When rocksalt ZrP is calculated with r2SCAN, the volume is 18.5 Å3/atom. As measured, ZrP (Fm-3m) has a volume of 18.30 Å³/atom (diffraction). We ran r2SCAN on CaPdAu6 [P4/mmm] and found that its volume is 18.1 Å3/atom. When BeRbF3 [No. 19] is calculated with r2SCAN, the volume is 16.2 Å3/atom. We ran r2SCAN on AcIO5 [No. 15] and found that its volume is 16.2 Å3/atom.